Computed values

Formula, Symmetry, Case, Method, Volume [Å³ per atom], measured
Zn5AlV5O18(CO3), P1, no spin, r2SCANh, 12, -
O16Ru7Ti, Immm, -, r2SCAN, 11, -
CuIrPt6Si4, P-42m, -, r2SCAN, 15, -
La2Mn2O3Se2, I4/mmm, -, HSE06, 18, -
BaBiCl5, C2/c, -, HSEsol, 35, -
Bi3S6Sc, Ia-3, -, r2SCAN+rVV10, 26, -
Ni3Pt5, Cmmm, -, r2SCAN, 14, -
CuO2, Pnnm, -, r2SCAN+rVV10, 9, CuO2 (Fmmm): volume 18.93 Å³/atom (diffraction)
Mg7Hg24RhSe32, P-43m, -, r2SCAN+rVV10, 28, -
Li2MnTe2, P-3m1, -, r2SCAN, 24, -
MoO10TiV2, P2_1, -, r2SCAN+U, 15, -
AgGaMg2S4, I-42m, -, r2SCAN, 22, -